| Crystal | Symmetry | Method | Calculated VBM–CBM gap [eV] | experimental value |
|---|---|---|---|---|
| orthorhombic SiS2 | Ibam | HSE06 | 3.87 | - |
| CsPt8Si8 | P-1 | r²SCAN | 0.00 | - |
| Gd3NbO7 | Cmcm | HSE06 | 4.31 | - |
| triclinic Ca15Ge8O32Si | P1 | G0W0 with spin-orbit coupling | 5.01 | - |
| cubic Sc6Nb2C7H | Fm-3m | r²SCAN | 0.00 | - |
| cubic Bi3Fe5O12 | Ia-3d | HSE06 | 3.18 | - |
| orthorhombic Ba3CsHfO13PtRbTa2 | Cmcm | HSE06 | 2.90 | - |
| triclinic Bi15F32O8Tl | P1 | r2SCAN+rVV10 | 3.41 | - |
| cubic Au2Cd2O7 | Fd-3m | HSE06 | 1.25 | - |
| hexagonal Al18Au17GaS36 | P-6m2 | B3LYP | 1.96 | - |
| orthorhombic BaCuS3Sc | Cmcm | HSE06 | 1.77 | band gap = 2.06 eV (powder, diffuse reflection spectroscopy) |
| Cs15Ca16VI16Br32 | Cm | r2SCAN0 | 3.04 | - |
| monoclinic O3Rb2Te | P2_1/c | HSE06 | 5.08 | - |
| Ni2Cu2Zn3Sn | R-3m | HSE06 | 0.00 | - |
| monoclinic GaLiMg2N4Sr2 | C2/m | DD-RSH-CAM with spin-orbit coupling | 2.83 | - |
| Na2CaP2O7 | P-1 | an optimally tuned hybrid | 9.15 | - |